## B$_{2}$NAs in P-3m1
GFN1-xTB (tight binding) results
remark: doubtful: it relaxed to a cell whose proportions differ from the given one's by over 8%
atomic volume: 10.6 Å3/atom

## SnMg$_{6}$O$_{7}$ in R-3m
DFT (PBEsol) results
atomic volume: 10.2 Å3/atom

## MgGeSi$_{2}$N$_{4}$ in I-4, 4 GPa
DFT (r2SCAN) results
atomic volume: 11.1 Å3/atom

## trirutile VTa$_{2}$O$_{6}$
DFT (PBE) results
atomic volume: 11.7 Å3/atom
measured: volume = 11.05 Å³/atom (diffraction)

## Ga2AlSb3 in P3m1
DFT (LDA) results
atomic volume: 27.9 Å3/atom

## Cd$_{3}$AgAu$_{3}$Co in P4mm, -1.6% strain applied along the [001] axis
PET-OMat-S (machine-learned potential) results
atomic volume: 18.1 Å3/atom

## Ga$_{3}$Co in P4$_{2}$/mnm
SevenNet-l3i5 (machine-learned potential) results
atomic volume: 16.0 Å3/atom
measured: volume = 15.33 Å³/atom (diffraction)

## Na$_{2}$HCl in R-3m, (0001)-plane biaxial strain: +1%
DFT (PBEsol) results
atomic volume: 18.6 Å3/atom

## V$_{2}$Na$_{3}$SbO$_{6}$ in C2/m
PBE+U results
atomic volume: 11.9 Å3/atom

## Sn$_{2}$AuPd in P-3m1
DFT (PBE) results
atomic volume: 22.0 Å3/atom

## rock-salt VO in Fm-3m
DFT (PBE) results
remark: not the ground state
atomic volume: 9.6 Å3/atom
measured: volume = 8.57 Å³/atom (diffraction)

## diamond-cubic Ge in Fd-3m
DFT (PBE) results
atomic volume: 24.0 Å3/atom
measured: volume = 22.64 Å³/atom (298 K, diffraction)

## In$_{4}$SbAs$_{2}$P in P-42m
DFT (PBEsol) results
atomic volume: 29.0 Å3/atom

## BiIn$_{2}$Ni$_{6}$Sb in Pmm2, (100)-plane biaxial strain: +0.5%
DFT (r2SCAN) results
atomic volume: 15.9 Å3/atom

## NiCoIrW in Pmmm
TPSS results
atomic volume: 12.6 Å3/atom

## ZnGePAs in R3m, 2 GPa
PBE+D3 results
atomic volume: 21.1 Å3/atom